{"compound": "SnGeS2", "space_group": "No. 123", "method": "PBE", "lowest ω_opt(Γ) (< 0 if imaginary) [cm⁻¹]": -168.5}
{"compound": "Rb2AgSbCl6", "space_group": "No. 225", "system": "ε_biax = +2.4% in the (111) plane", "method": "LDA", "V/N [A^3/atom]": 28.0}
{"compound": "Cu2ClBr", "space_group": "No. 38", "method": "GFN1-xTB (tight binding)", "remark": "doubtful: it relaxed to a cell whose proportions differ from the given one's by over 8%", "compression modulus [GPa]": 67}
{"compound": "HfTi2C3", "space_group": "No. 12", "system": "uniaxial strain ∥ [100]: +1%", "method": "PBE", "V/N [A^3/atom]": 11.1}
{"compound": "CuAlCr4S8", "space_group": "No. 216", "system": "ε_biax = +0.75% in the (001) plane", "method": "PBEsol", "net magnetic moment μ [μB per atom]": 0.86}
{"compound": "HfZr2GeO8", "space_group": "No. 25", "method": "PBE", "density ρ [g cm⁻³]": 6.880, "mean NN distance [Å]": 2.018, "cell parameter a [Å]": 3.541, "unit cell dimension b [Å]": 3.560, "c [Å]": 10.75, "average nearest-neighbor distance at the 4-coordinate Ge site [Å]": 1.979}
{"compound": "cadmium iodide", "system": "isolated sheet", "method": "PET-MAD-S 1.6 (machine-learned potential)", "lowest ω_opt(Γ) (< 0 if imaginary) [cm⁻¹]": 50.68}
{"compound": "NdS", "space_group": "Fm-3m", "system": "+2.4% uniaxial strain along [001]", "method": "HSE06", "net magnetic moment μ [μB per atom]": 1.55}
{"compound": "CoAuAl3", "space_group": "No. 156", "system": "uniaxial strain ∥ [0001]: +1%", "method": "LDA", "cell parameter a [Å]": 4.082, "c [Å]": 5.126, "density ρ [g cm⁻³]": 7.561, "mean NN distance [Å]": 2.457, "minimum distance from Au to its nearest neighbors [Å]": 2.539, "longest center-to-vertex distance in the Au coordination polyhedron [Å]": 2.856}
{"compound": "TiZrO4", "space_group": "No. 166", "method": "LDA", "calculated minimum direct energy gap [eV]": 1.790, "observed": "TiZrO4 (alloy, Pbcn): band gap 3.65 eV (diffuse reflectance at room temperature)"}
{"compound": "Sn3Si7", "space_group": "R3m", "system": "-2.4% biaxial strain in the (0001) plane, other dimensions held", "method": "r²SCAN", "mean NN distance [Å]": 2.416, "minimum distance from Sn to its nearest neighbors [Å]": 2.505, "longest center-to-vertex distance in the Sn coordination polyhedron [Å]": 2.584}
{"compound": "PtCuSn2", "space_group": "No. 58", "system": "ε_biax = -1.5% in the (001) plane", "method": "PET-OMAD-S (machine-learned potential)", "elastic strain energy [meV/atom]": 4.347, "mean in-plane stress (negative in compression) [GPa]": -2.501}